PET-MAD-S 1.6 (machine-learned potential) run on Cd₄SrO₅ (I4/m, #87) finished: stiffness matrix element C44 = 50.68 GPa, VRH Poisson's ratio = 0.313, polycrystalline P-wave velocity = 5.139 km s⁻¹, shear sound speed (polycrystalline) = 2.682 km s⁻¹, Debye temperature derived from elastic moduli = 372.7 K
PET-OMAD-S (machine-learned potential) run on alpha-quartz silicon(IV) oxide (P3₂21, #154), 3 GPa finished: stiffness matrix element C44 = 54.93 GPa, VRH Poisson's ratio = 0.173, polycrystalline P-wave velocity = 5.972 km s⁻¹, shear sound speed (polycrystalline) = 3.754 km s⁻¹, Debye temperature derived from elastic moduli = 538.8 K; vs experiment: SiO2 (P3121) at ambient pressure: transverse speed of sound = 4.09 km/s (295 K, Voigt-Reuss-Hill average of measured elastic constants); SiO2 (quartz, P3121) at ambient pressure: C44 = 57.1 GPa (single crystal, adiabatic), longitudinal speed of sound = 5900 m/s; SiO2 (α, P3121) at ambient pressure: Debye temperature = 572 K (calorimetric, from low-temperature specific heat); SiO2 (α-quartz, P3121) at ambient pressure: Poisson's ratio = 0.078 (single crystal, 298 K, adiabatic, isotropic average from single-crystal data)
PET-OMat-S (machine-learned potential) run on Y₄AuZn₂Al (R3̄m, #166) finished: stiffness matrix element C44 = 27.21 GPa, VRH Poisson's ratio = 0.296, polycrystalline P-wave velocity = 4.050 km s⁻¹, shear sound speed (polycrystalline) = 2.179 km s⁻¹, Debye temperature derived from elastic moduli = 254.0 K
PET-MAD-S 1.6 (machine-learned potential) run on RuCuGa2 (P4/mmm) finished: stiffness matrix element C44 = 95.56 GPa, VRH Poisson's ratio = 0.358, polycrystalline P-wave velocity = 4.789 km s⁻¹, shear sound speed (polycrystalline) = 2.251 km s⁻¹, Debye temperature derived from elastic moduli = 318.9 K
PET-OMAD-S (machine-learned potential) run on In₃Ga₂Sb₅ (R3m, #160) finished: stiffness matrix element C44 = 19.65 GPa, VRH Poisson's ratio = 0.287, empirically predicted hardness HV = 3.262 GPa, polycrystalline P-wave velocity = 3.583 km s⁻¹, shear sound speed (polycrystalline) = 1.957 km s⁻¹, Debye temperature derived from elastic moduli = 204.3 K
PET-MAD-S 1.6 (machine-learned potential) run on BaMgHg2Al2 (P-3m1) finished: stiffness matrix element C44 = 10.04 GPa, VRH Poisson's ratio = 0.362, polycrystalline P-wave velocity = 3.286 km s⁻¹, shear sound speed (polycrystalline) = 1.526 km s⁻¹, Debye temperature derived from elastic moduli = 175.2 K
DFT-HSE06 run on CaLaPdGa (F4̄3m, #216) finished: stiffness matrix element C44 = 24.46 GPa, VRH Poisson's ratio = 0.349, polycrystalline P-wave velocity = 3.677 km s⁻¹, shear sound speed (polycrystalline) = 1.772 km s⁻¹, Debye temperature derived from elastic moduli = 203.4 K
PET-OMat-S (machine-learned potential) run on MgCoNi₂C (P4/mmm, #123) finished: stiffness matrix element C44 = 69.61 GPa, VRH Poisson's ratio = 0.311, polycrystalline P-wave velocity = 6.661 km s⁻¹, shear sound speed (polycrystalline) = 3.489 km s⁻¹, Debye temperature derived from elastic moduli = 523.6 K
PET-OMAD-S (machine-learned potential) run on Sc3GeS2 (P-3m1) finished: stiffness matrix element C44 = 80.43 GPa, VRH Poisson's ratio = 0.272, polycrystalline P-wave velocity = 6.260 km s⁻¹, shear sound speed (polycrystalline) = 3.505 km s⁻¹, Debye temperature derived from elastic moduli = 442.3 K
PET-OMAD-S+D3(BJ) (machine-learned potential) run on MgCdHg₂S₄ (P3m1, #156) finished: stiffness matrix element C44 = 10.31 GPa, VRH Poisson's ratio = 0.406, polycrystalline P-wave velocity = 3.674 km s⁻¹, shear sound speed (polycrystalline) = 1.459 km s⁻¹, Debye temperature derived from elastic moduli = 171.3 K
PET-OMat-S (machine-learned potential) run on Ag₂ZnGeTe₄ (I4̄2m, #121) finished: stiffness matrix element C44 = 21.94 GPa, VRH Poisson's ratio = 0.327, polycrystalline P-wave velocity = 3.250 km s⁻¹, shear sound speed (polycrystalline) = 1.649 km s⁻¹, Debye temperature derived from elastic moduli = 174.0 K
DFT-HSE06 run on Hf₂Mn₃Fe (R3̄m, #166) (remark: doubtful) finished: stiffness matrix element C44 = 69.01 GPa, VRH Poisson's ratio = 0.205, polycrystalline P-wave velocity = 4.692 km s⁻¹, shear sound speed (polycrystalline) = 2.857 km s⁻¹, Debye temperature derived from elastic moduli = 363.2 K